{"compound": "Heusler Co₂MnGa", "space_group": "Fm3̄m, #225", "system": "+1.6% uniaxial strain parallel to [110]", "method": "HSE12", "remark": "doubtful; without LO-TO splitting", "highest optical phonon frequency at Γ [cm-1]": 251, "observed": "Co2MnGa (Fm-3m): highest zone-centre phonon = 260 cm⁻¹ (film, room-temperature infrared reflectance and transmittance)"}